Simulation summary

Within PET-MAD-S 1.6 (machine-learned potential), ordered PbS₀.₅Te₀.₅ (P4/mmm) is found to have a volume per atom of 31.1 A^3/atom. ordered InP₀.₅Sb₀.₅ (P3m1) was studied in PBEsol (remark: without LO-TO splitting), where its highest phonon wavenumber at q = 0 (without LO–TO splitting) equals 292 cm-1. Within LDA (VWN), the (0001) surface of 4H-Cu (P63/mmc) (6.2 Å film) is found to have a theoretical energy gap of 0.00 eV. In experiments on bulk Cu (phase not stated), the band gap is 0 eV (a metal, no gap). Pb3SSeTe (P3m1) was studied in r2SCAN (remark: doubtful: it includes the strain energy of another functional's geometry), where its formation enthalpy equals -0.60 eV atom⁻¹. Within PBE+D3(BJ), NaCl-type SnP is found to have a volume per atom of 21.0 A^3/atom. ordered NiGe₀.₅Si₀.₅ (Pmm2) was studied in PBEsol, where its formation enthalpy equals -0.39 eV atom⁻¹. Ni1 Pd1 Si2 (P2₁/m) was studied in PBEsol, where its volume per atom equals 13.2 A^3/atom. Mo2 O9 W1 (P3̄m1) was studied in PET-OMAD-S (machine-learned potential) (remark: doubtful: the cell and its end members may not have kept one structure), where its excess enthalpy over a mechanical mixture of Pm3̄m WO₃ and Pm3̄m MoO₃ equals 1.141 meV atom⁻¹. a (0001)-oriented C1 Nb1 surface (P6₃/mmc) (8.9 Å thick) was studied in PBE, where its surface energy equals 1.69 J m-2. Experiment gives C1 Nb1 (Fm-3m) a mean surface energy of 2.35 J/m². beta-H₂CoO₂ was studied in rev-vdW-DF2, where its a equals 3.118 Å, its c-axis length equals 4.583 Å, its density equals 4.000 g/cm³, its average nearest-neighbor distance equals 1.202 Å and its mean layer spacing equals 4.583 Å. Experimentally, it has a = 3.17, c = 4.64 Å (CdI2 type (C6)) and a density of 3.81 g/cm³ (β, C6 type). α-cristobalite-like CO₂ was studied in PET-MAD-S 1.6 (machine-learned potential), where its volume per atom equals 7.5 A^3/atom. Experiment gives CO2 (Pa-3) a volume of 14.82 Å³/atom (150 K, diffraction). Within RPBE, B1 InN is found to have a volume per atom of 13.6 A^3/atom. In experiments on InN (P63mc), the volume is 15.39 Å³/atom (diffraction).